Calculated properties

Crystal, Space group, System, Method, V/N [A^3/atom], experimental value
orthorhombic CoFe₂ intermetallic, Cmmm, -, EAM (force field), 11.5, -
rhombohedral ordered W₀.₅Mo₀.₅S₂, R3m, [11̄00] axis strained uniaxially by +0.75%, PBE+D3(BJ), 17.3, -
trigonal B2 N1 P1, P3̄m1, -, rVV10, 10.9, -
L12-ordered Fe₃Pt, -, -, PBE, 13.1, volume 12.97 Å³/atom (diffraction)
orthorhombic tungsten vanadium carbide (WVC₂), Pmm2, -, PBE, 10.0, -
tetragonal C3 Si2 Sn1, I4̄m2, -, PBE, 12.3, -
C15 HfNi₂, -, -, optB88-vdW, 13.7, volume 13.72 Å³/atom (diffraction)
cubic Cl6 K3 Sb1, Fm3̄m, -, PBEsol, 33.8, -
orthorhombic Ge1 Pb1 S2, Pmc2₁, -, rev-vdW-DF2, 23.3, -
trigonal hafnium niobium nitride (HfNb₂N₃), P3̄m1, -, SevenNet-l3i5 (machine-learned potential), 11.2, -
InGa3O6, R-3, R-3 order with 50% unlike pairs, r2SCAN, 10.4, -
cubic aluminum fluoride (AlF₃), Pm3̄m, [001] axis strained uniaxially by +1.5%, SCAN, 11.7, unstrained AlF3 (R-3c): volume 10.92 Å³/atom (diffraction)
orthorhombic FeCoPtNi intermetallic, Pmmm, (001) in-plane biaxial strain of -0.8%, PBE, 12.3, -
fcc copper, -, under 7.5 GPa pressure, PBE+D3(BJ), 10.9, Cu (Fm-3m) at ambient pressure: volume 11.60 Å³/atom (diffraction)
tetragonal yttrium nickel borocarbide (YNi₂B₂C), I4/mmm, [001] axis strained uniaxially by -3%, PBEsol, 10.5, -
CuZr, Pm-3m, +2% biaxial strain in the (111) plane, PBEsol, 17.1, -
monoclinic ordered W₀.₅Mo₀.₅S₀.₅Se₁.₅, Cm, -, LDA, 18.8, -
tetragonal strontium cadmium germanide (SrCd₂Ge₂), I4/mmm, -, PBEsol, 23.2, volume 24.18 Å³/atom (diffraction)
orthorhombic Ge1 Ni6 Si5, Pmm2, -, PBEsol, 11.6, -
LaZrNO2, Pmma, -, MACE-MPA-0 (machine-learned potential), 14.7, -
Hf3Ni2Si3, Cmcm, +1% biaxial strain in the (001) plane, PBE, 15.5, unstrained Hf3Ni2Si3 (Cmcm): volume 15.35 Å³/atom (diffraction)
NiAs-type vanadium phosphide, -, -, PBE+D3(BJ)-ATM, 12.9, volume 13.62 Å³/atom (diffraction)
cubic ordered Hf₀.₇₅Ti₀.₂₅O₂, P4̄3m, -, MACE-MPA-0+D3(BJ) (machine-learned potential), 10.7, -
RuCoSi4, P4/mmm, at 4 GPa, PBE, 13.6, -